Calculated properties

Sr₂Pd₄Al₃ (Cmce); r²SCAN; volume 19.4 Å³ per atom
Sc₂Pd₉Sb (P4/mmm); r²SCAN; volume 15.8 Å³ per atom
C35H24N2O14Rh2 (P-1); r2SCAN+rVV10; volume 10.9 Å³ per atom
Ir₂VIn (P4/mmm); r²SCAN; volume 15.3 Å³ per atom
Ba₂Cu₅F₁₄ (C2/c); r2SCAN+U; volume 13.2 Å³ per atom [experiment: volume 13.23 Å³/atom (diffraction)]
Ni₂RhPt₆ (C2/m); r²SCAN; volume 14.4 Å³ per atom
Ba₃CaSi₂ (Ibam); r²SCAN; volume 37.5 Å³ per atom
ErW(CN)₈·4H₂O (P4/nmm); r2SCAN+rVV10; volume 13.8 Å³ per atom